Computed values

KIrSe2 [R3m] by HSE06 → calculated band gap 1.93 eV
trigonal GeBi$_{4}$Te$_{7}$ [P$\bar{3}$m1], uniaxially strained by -1.6% along [11$\bar{2}$0] by evGW0@PBEsol → calculated band gap 0.80 eV [experimental value: unstrained GeBi4Te7 (P-3m1): band gap = 0.21 eV (powder, temperature dependence of resistivity in the intrinsic region)]
tetragonal AlYPd$_{2}$ [P4/mmm], in the MgYPd$_{2}$ lattice by HSE06 → calculated band gap 0.00 eV
monoclinic K$_{3}$GeSe$_{3}$ [C2/m] by GW (G0W0@r2SCAN) → calculated band gap 3.73 eV
cubic CsKTe [F$\bar{4}$3m] by HSE06 → calculated band gap 2.63 eV
L12 TaCo$_{3}$ [Pm$\bar{3}$m], +2.4% equibiaxial strain in (111), other strain components zero by r2SCAN → calculated band gap 0.00 eV
KAg3ZrSe4 [P-43m], +1.6% uniaxial strain along [110], other dimensions held by r2SCAN → calculated band gap 1.51 eV
monoclinic Li$_{2}$LaYSe$_{4}$ [P2/m] by DD-PBE0 → calculated band gap 2.62 eV
L21 TiPd$_{2}$In by HSE03 → calculated band gap 0.00 eV
monoclinic Mg$_{2}$CdC$_{3}$N$_{6}$ [C2/m] by HSE06 → calculated band gap 4.07 eV
rhombohedral MgCaO$_{2}$ [R$\bar{3}$m], -1.6% equibiaxial strain in (0001) by r2SCAN+D3(BJ) → calculated band gap 4.95 eV
hexagonal NaAgSe [P6$_{3}$/mmc] by r2SCAN → calculated band gap 0.23 eV
tetragonal Zr$_{3}$PdZn$_{2}$ [P4/mmm] by LDA → calculated band gap 0.00 eV
KGeAs [P63mc], on the lattice of KGeP by HSEsol → calculated band gap 1.30 eV
monoclinic SrTaF$_{7}$ [P2$_{1}$/m] by HSE06 → calculated band gap 7.81 eV
rhombohedral PbHgSe$_{2}$ [R3m] by HSE06 → calculated band gap 1.08 eV